DFT results

| formula | space group | case | functional | remark | result | experiment |
|---|---|---|---|---|---|---|
| zinc-blende BP | F-43m | -1% uniaxial strain along [111] | DFT-LDA | - | theoretical E_gap 1.08 eV | unstrained BP (zinc blende, F-43m): band gap 2.0 eV |
| trigonal CoCuAl₃ | No. 156 | - | GGA-PBE | - | theoretical E_gap 0.00 eV | - |
| defect chalcopyrite cadmium gallium selenide | - | - | PET-OMAD-S (machine-learned potential) | - | incompressibility 35 GPa | bulk modulus 41.5 GPa (experimental value quoted from Grzechnik et al.) |
| zinc-blende CdTe | F-43m | - | GGA-PBEsol | - | νH 0.347; longitudinal acoustic velocity (polycrystalline average) 3.212 km s⁻¹; polycrystalline shear wave velocity 1.553 km s⁻¹; Debye temperature from elastic wave velocities 160.1 K | Poisson's ratio 0.4, longitudinal speed of sound 3.4 km/s (zincblende, 300 K), transverse speed of sound 1.7 km/s (zincblende, 300 K), Debye temperature 158 K |
| rhombohedral ordered AlP₀.₅As₀.₅ | No. 166 | - | DFT-LDA | - | E_form -0.32 eV/atom | - |
| cubic CaSnF₆ | No. 225 | at the lattice parameters of CaPbF₆ | GGA-PBEsol | - | theoretical minimum direct band gap 5.243 eV | - |
| trigonal CaMg₂As₂ | No. 164 | - | GGA-PBEsol | without LO-TO splitting | top zone-centre optical mode 278 cm^-1 | - |
| B2 RhMg | - | - | GGA-PBE | - | E_form -0.33 eV/atom | - |
| cubic WRe | No. 221 | - | revPBE | - | DOS near EF (about ±0.2 eV) 0.894 states/eV per atom | - |
| cubic Li₄HCl₃ | No. 221 | - | GGA-PBEsol | doubtful: the cell and its end members may not have kept one structure | mixing enthalpy with respect to Fm3̄m LiCl and Fm3̄m LiH 73.78 meV per atom | - |
| antiperovskite Ca₃NBi | No. 221 | - | HSE06@PBE | - | theoretical E_gap 1.25 eV | - |
| cubic RuRhAgAl | No. 216 | - | GGA-PBEsol | - | incompressibility 205 GPa | - |